Compound; Space group; System; Functional; Result; experiment
Ge3Si5; Cmm2; Ga-on-Si substitution (site 2 of 3), 2.5% Ga; PBE; "lattice parameter a 7.877 Å; b lattice parameter 7.902 Å; lattice constant c 5.587 Å; mean distance between the dopant and its 4 nearest neighbours 2.445 Å; relative change in volume per atom 0.308 %"; -
BiSbI6; P312; -; r²SCAN+D3(BJ); "lattice parameter a 7.497 Å; lattice constant c 7.027 Å; crystal density 5.303 g/cc; average nearest-neighbor distance ⟨dNN⟩ 3.041 Å; mean interlayer d-spacing 7.027 Å"; -
PbMgSeTe; R3m; Ga substituting for Pb, 1 in 7; r2SCAN; "lattice parameter a 4.219 Å; lattice constant c 21.33 Å; mean distance between the dopant and its 6 nearest neighbours 3.130 Å; relative change in volume per atom -1.231 %"; -
β-Sn3N4; P63/m; Ga substituting for Sn, 1 in 12; r2SCAN; "lattice parameter a 8.819 Å; lattice constant c 3.412 Å; mean distance between the dopant and its 4 nearest neighbours 1.940 Å; relative change in volume per atom -1.456 %"; -
InGaAsSb; Pm; S-on-Sb substitution (next to 3 Ga and 1 In), 25% S; PBEsol; "lattice parameter a 6.044 Å; b lattice parameter 4.276 Å; lattice constant c 8.582 Å; mean distance between the dopant and its 4 nearest neighbours 2.537 Å; relative change in volume per atom -2.230 %"; -
HfSnTe3S; Pm; -; PBE+D3(BJ); "lattice parameter a 6.427 Å; b lattice parameter 3.806 Å; lattice constant c 7.152 Å; crystal density 6.759 g/cc; average nearest-neighbor distance ⟨dNN⟩ 2.737 Å; β (conventional cell) 90.14 deg"; -
sulphohalite (Na6S2O8FCl); -; Sr-on-Na substitution, 1 in 12; PBEsol; "lattice parameter a 10.23 Å; mean distance between the dopant and its 5 nearest neighbours 2.477 Å; relative change in volume per atom 4.084 %"; -
Sn4Ge2Se3Te3; Pm; Sb substituting for Ge (next to 1 Se and 5 Te), 1 in 4; PBEsol; "lattice parameter a 7.324 Å; b lattice parameter 4.234 Å; lattice constant c 10.66 Å; mean distance between the dopant and its 6 nearest neighbours 3.037 Å; relative change in volume per atom 1.495 %"; -
L12 NbCo3; -; -; PBEsol; lattice parameter a 3.583 Å; -
α-Si3N4; -; -; PBE; "lattice parameter a 7.812 Å; lattice constant c 5.662 Å"; a = 7.765, c = 5.628 Å (diffraction)
costibite CoSbS; Pmn21; -; PBEsol; "lattice parameter a 3.581 Å; b lattice parameter 4.791 Å; lattice constant c 5.753 Å"; a = 3.608, b = 4.873, c = 5.852 Å (diffraction, on the paper's own axes)
1T-NbS2; P-3m1; Br-on-S substitution, under +1% of biaxial strain in the (0001) plane, 1 in 18; PBE+D3(BJ); "lattice parameter a 3.350 Å; lattice constant c 5.800 Å; mean distance between the dopant and its 3 nearest neighbours 2.720 Å; relative change in volume per atom 1.645 %"; -